First-principles data

Al3As2GaN6 [P3m1, No. 156] | PET-MAD-S 1.6 (machine-learned potential) | volume 12.5 Å³/atom
K3RbSeTe4 [Imm2, No. 44], (001) biaxial strain, ε = -1% | GGA-PBE (remark: doubtful) | longest distance from Rb to its first shell of neighbours 3.765 Å
Ga3InO6 [Cm, No. 8], (010) biaxial strain, ε = -1% | GGA-PBE | volume 11.7 Å³/atom
wurtzite HgS, -3.6% strain along the [11-20] axis, no transverse cell relaxation | BLYP | energy relative to the unstrained cell 7.877 meV/atom | uniaxial stress, positive in tension -2.460 GPa
w-BN [P63mc] | B3LYP | calculated smallest direct gap 10.38 eV [experiment: BN (hexagonal (layered), P63/mmc): smallest direct gap = 6.42 eV (film, 300 K, photocurrent excitation spectroscopy)]
GeO3Zn [C2/m, No. 12] | HSEsol | calculated smallest direct gap 3.008 eV
Hg4SSe3 [P-43m, No. 215], (001) biaxial strain, ε = +2.4% | Stillinger-Weber (force field) | energy relative to the unstrained cell 6.223 meV/atom | mean in-plane stress, positive in tension 1.495 GPa
Sr2ZrSnO6 [P4/mmm] | GGA-PBE | formation energy -2.74 eV/atom
InNa2Tl [F-43m, No. 216] | GGA-PBE | lattice constant a 7.571 Å | density 5.589 g/cm³ | mean distance to the nearest neighbour 3.278 Å
NaO6ScZr2 [I-42m, No. 121] | GGA-PBEsol | hole mass (harmonic mean over directions) 1.259 m_e
SeSn3Te2 [P-3m1, No. 164], P = 4 GPa | PBE0 (remark: doubtful: the step to a band edge, which was taken from another method's bands, may not hold here) | calculated smallest direct gap 0.413 eV
O2Ti [P42/nmc, No. 137] | LDA | volume 9.4 Å³/atom [experiment: O2Ti (P42/mnm): volume = 10.38 Å³/atom (diffraction)]
AsMoSi [P4/nmm, No. 129], lattice parameters set to NbSiAs values | GGA-PBEsol | density of states within about 0.2 eV of the Fermi level 0.609 states/eV per atom
WO3 [Cmcm] | LDA | calculated smallest direct gap 1.714 eV [experiment: WO3 (P21/c): smallest direct gap = 3.5 eV (direct optical gap, photoelectrochemical)]
HgTe2Zn [R3m, No. 160], (0001) biaxial strain, ε = +2.4% | PET-MAD-S 1.6 (machine-learned potential) | lowest optical phonon at the zone centre (negative if imaginary) 30.69 cm⁻¹
Al2GaPt2 [P3m1, No. 156] | PET-OMat-S (machine-learned potential) | lowest optical phonon at the zone centre (negative if imaginary) 95.12 cm⁻¹
AgHSSr [P4/nmm, No. 129] | r²SCAN | electron effective mass 0.30 m_e
NiSi [Pmmn], +2.4% uniaxial strain along [010] | LDA | volume 11.0 Å³/atom [experiment: unstrained NiSi (Pnma): volume = 12.10 Å³/atom (diffraction)]
Sr3CdF8 [Pm-3m] | PET-MAD-S 1.6 (machine-learned potential) | longitudinal speed of sound in a polycrystal 5.089 km/s | transverse speed of sound in a polycrystal 2.579 km/s | elastic Debye temperature 346.3 K
cubic perovskite CsI3Sn | MACE-MPA-0 (machine-learned potential) | volume 49.7 Å³/atom [experiment: CsI3Sn (Pnma): volume = 43.59 Å³/atom (300 K, diffraction)]
Ni6O8Sn [Cc, No. 9] | PBE+U | magnetic moment 0.00 μB/atom
Pb2SSe [R-3m] | r2SCANh | calculated smallest direct gap 1.126 eV [experiment: PbS0.5Se0.5 (alloy, Fm-3m): band gap = 0.33 eV (300 K)]
LaNaO6Zr2 [Fm-3m, No. 225] | r²SCAN | density 5.231 g/cm³ | mean distance to the nearest neighbour 2.230 Å | lattice constant a 8.238 Å | shortest distance from Zr to another atom 2.060 Å
As3Ga2In [P3m1, No. 156] | GGA-PBEsol | volume 24.5 Å³/atom